At the B3LYP level, WSeTe (Pnnm, no. 58) shows a calculated band gap Eg of 1.80 eV.

At the PBEsol level, MnFe₂CoNi₈ (Pmm2, no. 25) (+0.8% biaxial strain parallel to (010)) shows a density of electronic states g(E) within roughly 0.4 eV on either side of the Fermi level of 0.856 states/eV per atom, a spin polarisation of the electronic states near the Fermi level of -38.90 % and a maximum spin magnetic moment on a single atom of 3.177 μ_B.

According to PET-MAD-S 1.6 (machine-learned potential), SnSi6Ge7 (R3m) has a C44 of 37.88 GPa, a Poisson's ratio (Hill) of 0.257, a HV (empirical estimate) of 6.422 GPa, a polycrystalline P-wave velocity of 5.554 km s⁻¹, an isotropic aggregate VS of 3.175 km s⁻¹ and a θD from the mean sound velocity of 372.8 K.

According to PBE+U, EuAuSn₂ (Cmcm, no. 63) has a formation enthalpy of -0.55 eV per atom.

At the PET-OMAD-S (machine-learned potential) level, Al2Pd3 (Fmmm) shows a Hill shear modulus of 34.66 GPa, a Hill-averaged Young's modulus of 96.95 GPa, a highest zone-center phonon frequency of the computed cell of 320.6 cm⁻¹, a Poisson's ratio (Hill) of 0.399, a polycrystalline P-wave velocity of 4.838 km s⁻¹ and an isotropic aggregate VS of 1.986 km s⁻¹.

According to vdW-DF-cx, Ga₂AlBN₄ (Cm, no. 8) (under an applied pressure of 4.5 GPa) has an average electron effective mass of 0.29 m0.

In the lab, La2O3 (P-3m1) shows a bulk modulus of 113 GPa (powder, high-pressure equation of state). At the PBE level, hexagonal La₂O₃ (P-3m1, no. 164) shows a bulk modulus B of 114 GPa.

According to PET-MAD-S 1.6 (machine-learned potential), Sn₇Ge₃Si₆ (Pm, no. 6) has a frequency of the lowest Γ-point optical mode (negative values denote imaginary frequencies) of 25.61 cm⁻¹.

In experiments on unstrained RbAuC2N2 (C2/c), the volume is 22.07 Å³/atom (diffraction). According to revPBE, RbAuC₂N₂ (R-3, no. 148) (+1.6% biaxial strain parallel to (0001)) has a volume of 29.9 Å3/atom.

At the PBEsol level, InAlP₂ (P3m1, no. 156) shows a volume of 22.8 Å3/atom.

According to PBE+D3(BJ), MgGeN₂ (P3m1, no. 156) (-0.75% biaxial strain parallel to (0001)) has a strain energy of 1.466 meV per atom and a half-trace of the in-plane stress tensor (compression negative) of -2.439 GPa.

According to PBEsol, Li₂NbBiO₆ (R-3, no. 148) ([0001] axis strained by +3%, remaining dimensions unchanged) has a calculated band gap Eg of 1.24 eV.

At the r2SCAN level, an atomically thin sheet of PbHgSe₂ (+0.75% in-plane biaxial strain) (remark: doubtful) shows an electron affinity χ of 5.69 eV.

In experiments on AlN (P63mc), the shear modulus is 131 GPa, the Young's modulus is 308 GPa (ceramic, 298 K, dense), the C11 is 411 GPa (wurtzite, single crystal, Brillouin scattering), the C12 is 140 GPa and the C13 is 98.9 GPa (single crystal, ultrasonic pulse-echo). At the r2SCAN level, wurtzite AlN (P6₃mc, no. 186) shows a Hill shear modulus of 133.8 GPa, a Hill-averaged Young's modulus of 331.8 GPa, a C11 of 412.1 GPa, a C12 of 139.7 GPa and a C13 of 105.8 GPa.

According to PBEsol, Ni₄Cu₃Sn₇ (P3m1, no. 156) has a magnetic moment of 0.02 μB per atom.

At the PBE level, NaMoO₂ (R-3m, no. 166) (+1.5% biaxial strain parallel to (11-20)) shows a calculated band gap Eg of 0.00 eV.

According to rSCAN, MoIr (R-3m, no. 166) has a formation enthalpy of -0.12 eV per atom.

At the PBE+U level, Gd₄Ni₁₃C₄ (Cmmm, no. 65) shows a maximum spin magnetic moment on a single atom of 6.910 μ_B.

At the PET-OMat-S (machine-learned potential) level, LiScSTe (Pmm2, no. 25) (-2% biaxial strain parallel to (001)) shows a frequency of the lowest Γ-point optical mode (negative values denote imaginary frequencies) of 85.37 cm⁻¹.

According to LDA, an atomically thin sheet of InGaSSe (+1.5% in-plane biaxial strain) has a calculated min. direct gap of 1.342 eV.

According to PBEsol, CdZn4S5 (R3m) (-2.4% biaxial strain in the (0001) plane) has a strain energy of 11.00 meV per atom and a half-trace of the in-plane stress tensor (compression negative) of -3.521 GPa.

According to PW91, HfTi₃Si₄ (Pmn2₁, no. 31) (-0.5% biaxial strain parallel to (001)) has a volume of 15.5 Å3/atom.

According to PBE, HfTiNbN3 (P3m1) (-0.8% biaxial strain in the (0001) plane) has a volume of 10.6 Å3/atom.

According to r2SCAN+D3(BJ), PF₅ (P6₃/mmc, no. 194) (remark: doubtful) has a hole effective mass (harmonic mean over directions) of 7.991 m0.

In the lab, MgSiO3 (R-3) shows a highest zone-centre phonon of 802 cm⁻¹ (powder, 293 K, Raman spectroscopy). At the PBEsol level, MgSiO3 (Imm2) (started as Imm2) (remark: without LO-TO splitting) shows a maximum zone-center phonon frequency (no LO-TO splitting) of 878 cm⁻¹.

At the LDA level, BaCaHf₂O₆ (Pm, no. 6) shows an average electron effective mass of 0.54 m0.

When unstrained MnBr2 (trigonal, P-3m1) is measured, the ordered moment is 5 μB (for Mn, 1.35 K). At the rev-vdW-DF2 level, MnBr₂ (P-1, no. 2) (with the lattice vectors of CrBr₂) shows a maximum spin magnetic moment on a single atom of 4.360 μ_B.

At the GFN1-xTB (tight binding) level, 2H-WSe2 (P63/mmc) shows a frequency of the lowest Γ-point optical mode (negative values denote imaginary frequencies) of 23.70 cm⁻¹.

According to r2SCAN, L11 PdPt has a volume of 15.1 Å3/atom.

According to r2SCAN, ThCd₂ (P6/mmm, no. 191) has a formation enthalpy of -0.21 eV per atom.

According to rVV10, Ge₂InSbTe₅ (P3m1, no. 156) has a density of electronic states g(E) within roughly 0.2 eV on either side of the Fermi level of 0.336 states/eV per atom.

As measured, unstrained AlSb (F-43m) has a hole mass of 0.4 m_e (mean value). At the PBEsol level, B3 AlSb (with the lattice vectors of GaSb) shows a hole effective mass (harmonic mean over directions) of 0.160 m0.